Computed values

PBE run on KRhPb₄(001) surface [#125] finished: work function Φ = 1.55 eV
PBE run on ordered Ba₀.₅Sr₀.₅Cu₄(010) surface [#63] finished: work function Φ = 2.30 eV
PBE run on Th₃Ir [#221] finished: density = 13.71 g/cm3, cohesive energy E_c = 6.54 eV atom⁻¹, density of states at the Fermi level = 1.80 per eV per atom
G0W0 from r²SCAN run on Ga3AlO6 [R3], start: r²SCAN finished: smallest vertical quasi-particle gap at the G₀W₀ level with an r²SCAN reference = 6.21 eV, G₀W₀/r²SCAN gap difference E_g(direct) − E_g(fundamental) = 0.20 eV [experimental value: Al0.5Ga1.5O3 (alloy, monoclinic beta, C2/m): band gap 5.15 eV (film, XPS energy loss onset)]